Simulation summary

KNaTc2Cl12 in R-3m
functional: DFT-r2SCAN
formation energy: -1.04 eV per atom

Nb4V2C3 in P31m, (10-10) surface, 18.2 Å film
functional: r2SCAN+rVV10
density of states within about 0.2 eV of the Fermi level: 0.535 states/eV per atom

LiFeSi2O6 in C2/c, (110) surface, 12.6 Å film
functional: rigid-ion Morse (force field)
remark: not the ground state
surface energy: 1.96 J/m²

Ba6Mg2In in Fmmm, (100) surface, 12.1 Å film
functional: BLYP
remark: doubtful: it includes the strain energy of another functional's geometry
surface energy: 0.38 J/m²

B5P2AsSb2 in C2, (100) surface, 7.7 Å thin film
functional: HISS
computed band gap: 0.97 eV

potassium bismuth sulfide in P-3m1
functional: MS1
computed smallest direct gap: 2.030 eV
experimental value: KBiS2 (alloy, Fm-3m): band gap = 1.23 eV (diffuse reflectance)

ScFe2SiC in Cmcm
functional: SevenNet-l3i5 (machine-learned potential)
volume: 12.3 Å³ per atom

Sc3P2 in Pnma, As substituting for P (7-fold site), 1 in 16
functional: DFT-HSE06
remark: doubtful: it includes the strain energy of another functional's geometry
substitution energy: 0.33 eV